First-principles data

We ran DFT (r2SCAN) on HfNiIrIn (F-43m) and found that its reflectance (λ = 450 nm) is 45 %, its reflectance (λ = 550 nm) is 37 %, its reflectance (λ = 633 nm) is 43 % and its reflectance (λ = 650 nm) is 44 %.
We ran DFT (r2SCAN) on Ru<sub>2</sub>O<sub>2</sub>F<sub>3</sub> (C2/c) and found that its magnitude of C<sub>Q</sub>(O) is 7.33 MHz and its O NQR frequency ν<sub>NQR</sub> (highest line) is 2.19 MHz.
When C<sub>6</sub>H<sub>6</sub>Cl<sub>2</sub>FeN<sub>2</sub>S<sub>2</sub> (C2/c) is calculated with r2SCAN+rVV10, the atomic volume is 12.3 Å3/atom. Measurements on it find a volume of 12.97 Å³/atom (diffraction).
We ran DFT (r2SCAN) on YCoAl (Pnma) and found that its yttrium 4d occupation number per atom is 2.2, its occupied Y 4d band centre relative to E<sub>F</sub> is -1.96 eV, its cobalt 3d occupation number per atom is 7.9, its occupied Co 3d band centre relative to E<sub>F</sub> is -1.84 eV, its aluminum 3p occupation number per atom is 2.4 and its occupied Al 3p band centre relative to E<sub>F</sub> is -2.24 eV.
We ran DFT (r2SCAN) on Ag<sub>2</sub>PtIn (P4/mmm) and found that its 4d-projected local density of states at the Fermi level per eV per silver atom is 0.068, its 5d-projected local density of states at the Fermi level per eV per platinum atom is 0.34, its 5s-projected local density of states at the Fermi level per eV per indium atom is 0.075 and its 5p-projected local density of states at the Fermi level per eV per indium atom is 0.49.
We ran r2SCAN+U+rVV10 on NpTiI<sub>6</sub> (P-31m) and found that its m<sub>h</sub> (∥ ab) is 33 m_0 and its effective mass of holes in the c direction is 0.72 m_0.
We ran DFT (r2SCAN) on La3Cu4Zn4 (Immm) and found that its resistivity × MFP, worst axis is 20.8 ×10⁻¹⁶ Ω m².
When sodium manganate(VII) (P2<sub>1</sub>/c) is calculated with hybrid DFT (HSE06), the calculated energy band gap is 3.18 eV.
We ran DFT (r2SCAN) on Ti3Fe8Ge (R3m) and found that its atomic volume is 13.2 Å3/atom.
When FeInO2Cl2 (Pmm2) is calculated with r2SCAN+U+rVV10 shifted to the HSE06 gap, the photon energy at which the direct absorption coefficient reaches 1 μm⁻¹ is 3.49 eV, the calculated optical absorption onset relative to E<sub>g</sub> is 0.06 eV, the photon energy at which the direct absorption coefficient reaches 10 μm⁻¹ is 3.70 eV, the α<sub>direct</sub> at λ = 589 nm is 0.00 per μm and the ideal solar cell efficiency η (thickness L = 0.5 μm, direct absorption) is 1.3 %.
When Hf<sub>4</sub>CuGa (P4/mcc) is calculated with DFT (r2SCAN), the gallium 4p occupation number per atom is 2.5 and the occupied Ga 4p band centre relative to E<sub>F</sub> is -2.50 eV.
When K2NiF4-type Cs<sub>2</sub>AgF<sub>4</sub> (I4/mmm) is calculated with DFT (r2SCAN), the spin polarisation of the current is -100 %.
We ran DFT (r2SCAN) on V8Mo4Cr (C2/m) and found that its imaginary dielectric function ε<sub>2</sub> (interband only) at 3 eV is 23 and its imaginary dielectric function ε<sub>2</sub> (interband only) at 5 eV is 13.
We ran hybrid DFT (HSE06) on chromium antimony trisulfide (P2<sub>1</sub>/m) and found that its calculated energy band gap is 0.89 eV. Experiment gives CrSbS3 (Pnma) a band gap of 0.9 eV (resistivity against temperature).
When MnTi<sub>2</sub>GeO<sub>6</sub> (R3) is calculated with r2SCAN+U, the calculated slope of the minimum direct gap vs. ln(V/V<sub>0</sub>) is -0.29 eV, the logarithmic derivative of the magnetic moment with respect to volume is 0.05 and the bulk modulus −V(∂P/∂V) is 92.4 GPa.
We ran hybrid DFT (HSE06) on Ir3Si5 (P21/c) and found that its calculated energy band gap is 1.50 eV. In the lab, it shows a band gap of 1.2 eV (direct, optical).
When Tl<sub>4</sub>GeSe<sub>4</sub> (C2/c) is calculated with r2SCAN with spin–orbit coupling, the r2SCAN+SOC band gap is 1.15 eV. In experiments on Tl4GeSe4 (monoclinic), the band gap is 1.6 eV.
We ran DFT (r2SCAN) on ZrFe4P2 (P42/mnm) and found that its logarithmic derivative of the magnetic moment with respect to volume is 1.24 and its bulk modulus −V(∂P/∂V) is 154 GPa.
We ran r2SCAN+rVV10 on Tl<sub>3</sub>YBi<sub>2</sub>Se<sub>6</sub> (C2/m) and found that its calculated E<sub>g</sub>^dir (with SOC) is 0.96 eV.
We ran hybrid DFT (HSE06) on CuPd<sub>2</sub>PtO<sub>6</sub> (Cmmm) and found that its size of the largest magnetic moment inside any copper atomic sphere is 0.76 μB and its size of the largest magnetic moment inside any oxygen atomic sphere is 0.12 μB.
We ran r2SCAN+rVV10 on C8H18Cu2I2N2 (P21/c) and found that its ΔH<sub>f</sub> is -0.15 eV/atom.
We ran DFT (r2SCAN) on PdAg<sub>3</sub> (Pmmn) and found that its imaginary dielectric function ε<sub>2</sub> (interband only) at 0.5 eV is 30, its imaginary dielectric function ε<sub>2</sub> (interband only) at 0.75 eV is 8.0, its imaginary dielectric function ε<sub>2</sub> (interband only) at 1 eV is 7.9, its imaginary dielectric function ε<sub>2</sub> (interband only) at 1.25 eV is 4.5, its imaginary dielectric function ε<sub>2</sub> (interband only) at 1.5 eV is 6.1 and its imaginary dielectric function ε<sub>2</sub> (interband only) at 2 eV is 8.8.
We ran r2SCAN+rVV10 on hydronium hydrogen sulfate (P2<sub>1</sub>2<sub>1</sub>2<sub>1</sub>) and found that its atomic volume is 8.7 Å3/atom. Measurements on (H3O)HSO4 (P21/c) find a volume of 9.63 Å³/atom (160 K, diffraction).
We ran r2SCAN+U+rVV10 on NiCl<sub>2</sub>·2H<sub>2</sub>O (C2/m) and found that its atomic volume is 11.5 Å3/atom.
We ran DFT (r2SCAN) on CaPt<sub>2</sub>In<sub>5</sub> (Immm) and found that its resistivity × MFP, worst axis is 23.9 ×10⁻¹⁶ Ω m².
We ran DFT (r2SCAN) on V<sub>3</sub>Ni<sub>6</sub>Al (P2<sub>1</sub>/m) and found that its magnetic moment is 0.00 μB per atom.
We ran r2SCAN+rVV10 on PaHSeI (R3m) and found that its protactinium 6d occupation number per atom is 2.6, its protactinium 5f occupation number per atom is 1.8, its occupied Pa 5f band centre relative to E<sub>F</sub> is -1.59 eV, its hydrogen 1s occupation number per atom is 1.0, its occupied H 1s band centre relative to E<sub>F</sub> is -4.95 eV and its selenium 4p occupation number per atom is 4.3.
We ran DFT (r2SCAN) on Cu<sub>6</sub>Zn<sub>2</sub>Si (C2/m) and found that its mean atoms-in-molecules (AIM) charge on Cu is -0.07 e, its mean atoms-in-molecules (AIM) charge on Zn is 0.23 e and its mean atoms-in-molecules (AIM) charge on Si is -0.04 e.
We ran r2SCAN+rVV10 on C<sub>9</sub>H<sub>12</sub>O<sub>5</sub> (P2<sub>1</sub>) and found that its nearest-neighbour C–H distance is 1.09 Å and its nearest-neighbour C–O distance is 1.21 Å.
When the 193Ir Mössbauer spectrum of Ni<sub>2</sub>Ir (Immm) is calculated with DFT (r2SCAN), the Ir isomer shift relative to Ir metal is 0.78 mm/s.
When Tl<sub>3</sub>SmAc<sub>2</sub>Se<sub>6</sub> (C2/m) is calculated with hybrid DFT (HSE06) (remark: 4f levels left out), the calculated direct band gap is 2.35 eV, the calculated band gap with SOC is 2.11 eV and the calculated E<sub>g</sub>^dir (with SOC) is 2.21 eV.
We ran hybrid DFT (HSE06) on RaSrO2 (R-3m) and found that its calculated energy band gap is 3.84 eV.